Computed values

## GeSi2O6 (C222), uniaxial [100] strain of +1.6%
PBE+D3(BJ) results
calculated direct band gap: 4.583 eV

## TaTi3Si4 (Pmmm), (001)-plane biaxial strain: +1.5%
r2SCAN results
DOS within ~0.2 eV of EF: 0.563 states/eV per atom
energy relative to the unstrained structure: 3.059 meV/atom
average of the two in-plane principal stresses (tension taken as positive): 2.330 GPa

## Ca3Cu2O4Cl2 (I4/mmm), (001)-plane biaxial strain: +1%
PBEsol results
energy relative to the unstrained structure: 2.532 meV/atom
average of the two in-plane principal stresses (tension taken as positive): 2.837 GPa

## TiO2 (P3121)
HSE06 results
calculated direct band gap: 4.960 eV
observed: TiO2 (anatase, I41/amd): smallest direct gap 3.98 eV (experiment quoted from earlier work)

## Ga3NPAs (Cm)
PBEsol results
DOS within ~0.4 eV of EF: 0.108 states/eV per atom

## Na4TeO5 (P-1), (100)-plane biaxial strain: -1.2%
PBE0@PBE results
calculated direct band gap: 4.559 eV

## TiMoSi4 (F222)
rev-vdW-DF2 results
DOS within ~0.2 eV of EF: 0.354 states/eV per atom

## SnC (R3m), (0001)-plane biaxial strain: +0.75%
PBE results
strain along the (0001) plane normal: -0.251 %

## PbHgS2 (P3m1)
LDA results
formation energy from the elements: -0.28 eV per atom

## ScAlN2 (R-3m), uniaxial [11-20] strain of +3%
rSCAN results
calculated Eg: 1.11 eV

## TaWSe2Te2 (P-6m2), -3% uniaxial strain along [1-100]
optB88-vdW results
DOS within ~0.2 eV of EF: 0.538 states/eV per atom
energy relative to the unstrained structure: 9.277 meV/atom
uniaxial stress (tension positive): -4.004 GPa

## wurtzite HgTe (P63mc), (11-20)-plane biaxial strain: -1.5%
LDA results
energy relative to the unstrained structure: 3.028 meV/atom
average of the two in-plane principal stresses (tension taken as positive): -0.935 GPa

## Ru2IrNi (Pmm2)
PBEsol results
calculated Eg: 0.00 eV

## Ga7PAs6 (R3m), (0001)-plane biaxial strain: -3.6%
PBE+D3(BJ) results
electron effective mass: 0.05 m_0

## face-centered cubic Ti
AM05 results
elastic Debye temperature θD: 352.5 K
observed: Ti (α, A3, P63/mmc): Debye temperature 415 K

## KCaCO3F (P-6m2), (0001)-plane biaxial strain: -2%
PBE results
volume per atom: 14.4 A^3/atom
observed: unstrained KCaCO3F (P-6m2): volume 14.32 Å³/atom (293 K, diffraction)